{"formula": "trigonal ReWS3Te", "sg": "#156", "xc": "r²SCAN+D3(BJ)", "computed bandgap energy [eV]": 0.00}
{"formula": "rhombohedral AgIn2Sc3Se8", "sg": "#160", "xc": "DFT-HSE06", "computed bandgap energy [eV]": 0.80}
{"formula": "orthorhombic Cd2PbSe3", "sg": "#44", "xc": "SCAN", "computed bandgap energy [eV]": 1.81}
{"formula": "GaInSb2Te6", "sg": "Imm2", "xc": "optB86b-vdW", "computed bandgap energy [eV]": 0.00}
{"formula": "trigonal PbBe3S3Se", "sg": "#156", "xc": "r²SCAN+SOC", "computed bandgap energy [eV]": 0.20}
{"formula": "hexagonal ordered Cd0.5Zn0.5S0.5Se0.5", "sg": "#186", "xc": "DFT-PBEsol", "computed bandgap energy [eV]": 1.10, "expt.": "Cd0.5Zn0.5S0.5Se0.5 (wurtzite, P63mc): band gap = 2.45 eV (film, 300 K, optical transmission)"}
{"formula": "monoclinic ditantalum pentoxide", "sg": "#12", "case": "6 GPa", "xc": "DFT-r2SCAN", "computed bandgap energy [eV]": 2.64, "expt.": "Ta2O5 (orthorhombic) at ambient pressure: band gap = 4.1 eV"}
{"formula": "hexagonal CuGeNS", "sg": "#186", "xc": "DFT-r2SCAN", "computed bandgap energy [eV]": 0.00}
{"formula": "cubic AuBa2Sb", "sg": "#225", "xc": "HISS+SOC", "computed bandgap energy [eV]": 1.01}
{"formula": "monoclinic scandium orthoniobate", "sg": "#12", "case": "+2.4% isotropic strain within the (001) plane", "xc": "DSH", "computed bandgap energy [eV]": 6.10, "expt.": "unstrained ScNbO4 (monoclinic wolframite-type, P2/c): band gap = 4.8 eV (powder, UV-vis diffuse reflectance)"}
{"formula": "AgCuAl4", "sg": "P4/mmm", "case": "on the lattice of AgCuGa4", "xc": "DFT-r2SCAN", "computed bandgap energy [eV]": 0.00}
{"formula": "orthorhombic ordered MgS0.2Se0.8", "sg": "#71", "case": "+3.6% uniaxial deformation along [010], cell otherwise fixed", "xc": "B1WC", "computed bandgap energy [eV]": 2.70}